Formula  Space group  Functional  Atomic volume [A^3/atom]  expt.
cubic CsCdCl3  -  PET-OMAD-S (machine-learned potential)  28.2  volume = 28.12 Å³/atom (diffraction)
CuAu2AsSe4  I-42m  MACE-MPA-0 (machine-learned potential)  25.1  -